{"formula": "Ti2Pt2InSb", "sg": "I-42d", "case": "+1.2% biaxial strain in the (001) plane", "xc": "PBEsol+DMFT", "calculated band gap [eV]": 0.66}
{"formula": "CaMg2BN3", "sg": "I4/mmm, no. 139", "xc": "PET-OMAD-S (machine-learned potential)", "shear modulus (Hill average) [GPa]": 42.66, "Young's modulus (Hill average) [GPa]": 112.5, "elastic constant C11 [GPa]": 162.3, "elastic constant C12 [GPa]": 83.93, "elastic constant C13 [GPa]": 66.30, "elastic constant C33 [GPa]": 170.6}
{"formula": "Mo2Fe3Co", "sg": "P63/mmc, no. 194", "xc": "MACE-MPA-0 (machine-learned potential)", "lowest optical phonon at the zone centre (negative if imaginary) [cm⁻¹]": 92.18}
{"formula": "BaNi3", "sg": "R-3m, no. 166", "xc": "GGA-PBEsol", "density of states within about 0.2 eV of the Fermi level [states/eV per atom]": 0.920, "mean Fermi velocity [10⁵ m/s]": 2.746}
{"formula": "Au2AgSn", "sg": "R3m, no. 160", "xc": "GGA-PBEsol", "remark": "without LO-TO splitting", "highest zone-center phonon frequency [cm-1]": 160}
{"formula": "Nb2Co2GeTi", "sg": "Pmc21, no. 26", "xc": "GGA-PBEsol", "volume [Å³/atom]": 14.2}
{"formula": "HgSe", "sg": "P63/mmc, no. 194", "xc": "r²SCAN", "density of states within about 0.2 eV of the Fermi level [states/eV per atom]": 0.217, "mean Fermi velocity [10⁵ m/s]": 1.960}
{"formula": "FeNi3", "sg": "I4/mmm", "xc": "HSEsol", "net magnetic moment [μB/atom]": 1.37, "experimental value": "Fe0.25Ni0.75 (Pm-3m): saturation moment per atom = 1.22 μB (single crystal, 300 K, atomically ordered, volume magnetization)"}
{"formula": "C2N4O4Te3", "sg": "C2/c, no. 15", "case": "+3% uniaxial strain along [100], other dimensions held", "xc": "HSE06+D3", "mean distance to the nearest neighbour [Å]": 1.506, "shortest distance from N to its first shell of neighbours [Å]": 1.226, "longest distance from N to its first shell of neighbours [Å]": 1.899}
{"formula": "FeCo2Sn", "sg": "P4/mmm, no. 123", "case": "-0.8% biaxial strain in the (001) plane", "xc": "GGA-PBEsol", "strain normal to the (001) plane [%]": 1.276}
{"formula": "InSeBr", "sg": "P63mc, no. 186", "xc": "DFT-LDA", "remark": "doubtful: the cell is unstable against strain in DFT", "elastic constant C44 [GPa]": 7.09, "Poisson's ratio (Hill average)": 0.318}
{"formula": "Li2AgTaSe2S2", "sg": "Fmm2, no. 42", "xc": "evGW@r2SCAN", "calculated band gap [eV]": 3.11}
{"formula": "SrPb4Se4S", "sg": "Immm", "xc": "HSE", "calculated band gap [eV]": 1.39}
{"formula": "CsPbBr3", "sg": "P4/mbm", "case": "-3% uniaxial strain along [001]", "xc": "r²SCAN", "hole mass (harmonic mean over directions) [m_e]": 0.211, "energy relative to the unstrained cell [meV/atom]": 5.428, "uniaxial stress, positive in tension [GPa]": -1.453, "experimental value": "unstrained CsPbBr3 (Pnma): hole mass = 0.26 m_e (angle-resolved photoelectron spectroscopy)"}
{"formula": "MnCoF6", "sg": "R-3, no. 148", "xc": "GGA-PBEsol", "remark": "not the ground state", "density [g/cm³]": 3.917, "mean distance to the nearest neighbour [Å]": 1.845, "lattice constant a [Å]": 5.061, "lattice constant c [Å]": 13.06, "mean distance from the Co site to its 6 nearest neighbours [Å]": 1.962}
{"formula": "PdNi2Si2", "sg": "I4/mmm, no. 139", "case": "at 6 GPa", "xc": "SevenNet-l3i5 (machine-learned potential)", "volume [Å³/atom]": 12.6}
{"formula": "AuRh7", "sg": "Fm-3m, no. 225", "case": "+2.4% uniaxial strain along [110]", "xc": "r²SCAN", "volume [Å³/atom]": 14.3}
{"formula": "ZrTiIr", "sg": "Imma, no. 74", "case": "-1% biaxial strain in the (001) plane", "xc": "r²SCAN", "density of states within about 0.2 eV of the Fermi level [states/eV per atom]": 0.713, "energy relative to the unstrained cell [meV/atom]": 3.071, "mean in-plane stress, positive in tension [GPa]": -2.635}
{"formula": "Zn5In2S8", "sg": "I-4m2, no. 119", "case": "-0.8% uniaxial strain along [110]", "xc": "GGA-PBEsol", "calculated smallest direct gap [eV]": 1.538, "experimental value": "unstrained Zn5In2S8 (P3m1): band gap = 2.88 eV (powder, diffuse reflectance)"}
{"formula": "CuGeAsSe", "sg": "R3m", "xc": "MACE-MPA-0 (machine-learned potential)", "shear modulus (Hill average) [GPa]": 21.20, "Young's modulus (Hill average) [GPa]": 56.43, "elastic constant C11 [GPa]": 86.46, "elastic constant C12 [GPa]": 46.03, "elastic constant C13 [GPa]": 33.57, "elastic constant C33 [GPa]": 101.3}
{"formula": "TaO2", "sg": "I41/a", "case": "+4.5% shear strain between [110] and [001]", "xc": "r2SCAN+SOC", "mean electron effective mass [m_e]": 1.82}
{"formula": "BaTiRuO6", "sg": "P-31m", "case": "at 1.5 GPa", "xc": "r²SCAN", "lattice constant a [Å]": 5.256, "lattice constant c [Å]": 10.86, "density [g/cm³]": 4.887, "mean distance to the nearest neighbour [Å]": 1.998, "shortest distance from Ru to its first shell of neighbours [Å]": 1.916, "longest distance from Ru to its first shell of neighbours [Å]": 1.916}
{"formula": "CsPbCO3F", "sg": "P-6m2, no. 187", "xc": "GGA-PBEsol", "elastic constant C33 [GPa]": 88.35, "elastic constant C44 [GPa]": 13.40, "Poisson's ratio (Hill average)": 0.352, "longitudinal speed of sound in a polycrystal [km/s]": 3.550, "transverse speed of sound in a polycrystal [km/s]": 1.698, "elastic Debye temperature [K]": 218.2}
{"formula": "PdSiSe", "sg": "Pca21", "case": "on the lattice of PdSiS", "xc": "r²SCAN", "calculated smallest direct gap [eV]": 1.042}
{"formula": "Ru5CoNi", "sg": "R3m, no. 160", "xc": "GGA-PBEsol", "net magnetic moment [μB/atom]": 0.30}
{"formula": "Sn3Ge4SeTe6", "sg": "C2/m", "xc": "r²SCAN", "remark": "doubtful: the gap is so narrow that the bands may be inverted", "hole mass (harmonic mean over directions) [m_e]": 0.039}
{"formula": "SbGaF6", "sg": "R-3, no. 148", "xc": "GGA-PBEsol", "static dielectric constant": 11.5}
{"formula": "In3B2As5", "sg": "Imm2, no. 44", "xc": "HSE", "calculated smallest direct gap [eV]": 0.574}
{"formula": "CrTe", "sg": "I-4m2, no. 119", "xc": "DFT-LDA", "remark": "not the ground state", "volume [Å³/atom]": 24.0, "experimental value": "CrTe (P63/mmc): volume = 21.31 Å³/atom (diffraction)"}
{"formula": "B1 SrO", "xc": "PET-OMat-S (machine-learned potential)", "longitudinal speed of sound in a polycrystal [km/s]": 5.673, "transverse speed of sound in a polycrystal [km/s]": 3.364, "elastic Debye temperature [K]": 426.3, "experimental value": "longitudinal speed of sound = 5.761 km/s (240 K, Hill average of single-crystal elastic constants), transverse speed of sound = 3.49 km/s (240 K, Hill average of single-crystal elastic constants), Debye temperature = 437.8 K (rock salt, 298 K, from elastic constants, Hill average of single-crystal elastic constants, ultrasonic pulse)"}
{"formula": "CeAuGe", "sg": "P63mc, no. 186", "case": "-1.6% biaxial strain in the (11-20) plane", "xc": "r²SCAN", "net magnetic moment [μB/atom]": 0.33}
{"formula": "TiVCr2N4", "sg": "Pmm2", "case": "at 1.5 GPa", "xc": "GGA-PBEsol", "remark": "doubtful", "net magnetic moment [μB/atom]": 0.41}